First-principles data

* MgIn2S4 in R-3m: HSE06+D3 cell volume per atom 24 Å³/atom; vs experiment: MgIn2S4 (Fd-3m): volume 21.80 Å³/atom (diffraction)
* Al2Ga2B3As7 in #160, +3% biaxial strain in the (0001) plane: PBEsol cell volume per atom 20 Å³/atom
* MoNiMn2O6 in #146: PBEsol (remark: doubtful) cell volume per atom 10 Å³/atom
* Zn2In2GaGe in P1, +1.6% biaxial strain in the (001) plane: PET-MAD-S 1.6 (machine-learned potential) (remark: doubtful) cell volume per atom 20 Å³/atom
* WSSe in P3m1, +0.75% biaxial strain in the (0001) plane: GFN1-xTB (tight binding) (remark: doubtful: it relaxed to a cell whose proportions differ from the given one's by over 8%) cell volume per atom 18 Å³/atom
* ZnCdPb2O2S2 in #156: rVV10 cell volume per atom 21 Å³/atom
* Co5Cr in #123: PBEsol cell volume per atom 10 Å³/atom
* ZnSr2Ba3O6 in #5: r2SCAN cell volume per atom 18 Å³/atom
* ZnSi2O5 in C2/c: r2SCAN cell volume per atom 10 Å³/atom
* ZnAuRh2Ba4 in #187: vdW-DF3-opt1 cell volume per atom 36 Å³/atom
* Fe2CoPt3 in Cmmm, at 10 GPa: EAM (force field) cell volume per atom 12 Å³/atom
* SnCdPb2S4 in #166: HSE06 cell volume per atom 24 Å³/atom
* ZnCd2Mg2S5 in #1, P1 order with 50% unlike pairs: PBEsol cell volume per atom 23 Å³/atom
* Hg4MgS5 in #156: r2SCAN cell volume per atom 25 Å³/atom
* IrTa7 in #229: r2SCAN cell volume per atom 17 Å³/atom
* Mg3Hg2S4Se in #160: r2SCAN cell volume per atom 25 Å³/atom
* Mg3Lu4Al in P4/mmm: HSE06 cell volume per atom 25 Å³/atom
* TaCoSe5 in Cmcm, +1.5% uniaxial strain along [100]: r2SCAN+rVV10 cell volume per atom 21 Å³/atom
* Sn2SeO5 in #114: HSE06 cell volume per atom 19 Å³/atom
* La4Pt2Pd2As3P in C2, +1% biaxial strain in the (001) plane: r2SCAN cell volume per atom 22 Å³/atom
* YSb in #123: HSE06 (remark: doubtful: it relaxed to a cell whose proportions differ from the given one's by over 8%) cell volume per atom 27 Å³/atom; vs experiment: YSb (Fm-3m): volume 29.28 Å³/atom (diffraction)
* MoLiPO in #51, -1.2% biaxial strain in the (100) plane: OFR2 cell volume per atom 14 Å³/atom
* CuBa2B2O6 in #166: MACE-MPA-0 (machine-learned potential) cell volume per atom 13 Å³/atom; vs experiment: CuBa2B2O6 (Pnma): volume 14.30 Å³/atom (diffraction)
* WTiO4 in I41md, +2.4% biaxial strain in the (001) plane: r2SCAN cell volume per atom 11 Å³/atom
* wurtzite-stannite CdCu2GeS4 in #31, +1% biaxial strain in the (010) plane: LDA cell volume per atom 19 Å³/atom; vs experiment: unstrained CdCu2GeS4 (Pmn21): volume 19.85 Å³/atom (diffraction)
* Ga3PAsSb in #156: PBEsol cell volume per atom 24 Å³/atom
* Al3Co2Fe2Si in #123: SevenNet-0 (machine-learned potential) cell volume per atom 11 Å³/atom
* BaSrLaNbO6 in Cm: r2SCAN cell volume per atom 16 Å³/atom
* AuKH3 in #139: PET-OMat-S (machine-learned potential) cell volume per atom 15 Å³/atom
* PdZr6Se2 in #189, at 5 GPa: vdW-DF3-opt2 cell volume per atom 19 Å³/atom
* SnInS in #166: r2SCAN+D3(BJ) cell volume per atom 29 Å³/atom
* TiBiF6 in #148, +1.5% uniaxial strain along [0001]: PBEsol cell volume per atom 16 Å³/atom